Ba₃SrNb₂O₉ (barium strontium niobium oxide) (P6₃/mmc), +2% equibiaxial strain in (0001) | PBEsol | mean atomic volume: 16.7 A^3/atom; vs experiment: unstrained Ba3SrNb2O9 (P63/mmc): volume = 16.33 Å³/atom (diffraction)
W₂MoSiC₄ (P3m1), -1% equibiaxial strain in (0001) | r2SCAN | mean atomic volume: 11.9 A^3/atom
blue gold (AuIn₂) | r2SCAN | mean atomic volume: 23.7 A^3/atom; vs experiment: volume = 22.91 Å³/atom (diffraction)
Fr₂TeCl₆ (Fm3̄m), +0.8% equibiaxial strain in (110) | HSE06 | mean atomic volume: 36.1 A^3/atom
TaVGe (tantalum vanadium germanide) (Imma), ε_[100] = -0.8%, uniaxial | PET-OMat-S (machine-learned potential) | mean atomic volume: 15.3 A^3/atom
K2PuCl6 (P-3m1) | HISS | mean atomic volume: 30.1 A^3/atom; vs experiment: K2PuCl6 (C2/m): volume = 31.14 Å³/atom (diffraction)
Y₂ScAlN₄ (yttrium scandium aluminum nitride) (C2/m), ε_[010] = +2%, uniaxial | PET-MAD-S 1.6 (machine-learned potential) | mean atomic volume: 12.4 A^3/atom
Ba₂TlNbO₆ (barium thallium niobium oxide) (R3̄) | PET-OMAD-S (machine-learned potential) | mean atomic volume: 14.8 A^3/atom
Cd-Ti-Pt compound CdTiPt₆ (P4/mmm) | PBEsol | mean atomic volume: 15.2 A^3/atom
Ge₄SeTe₃ (Cm), -1.2% equibiaxial strain in (001) | PBEsol | mean atomic volume: 24.6 A^3/atom
AgH₄C₂N₃S₂ (P2₁/c) | rVV10 | mean atomic volume: 12.9 A^3/atom; vs experiment: volume = 14.31 Å³/atom (diffraction)
Pt-Cu compound Pt₃Cu₂ (R3̄m) | HSE06 | mean atomic volume: 14.0 A^3/atom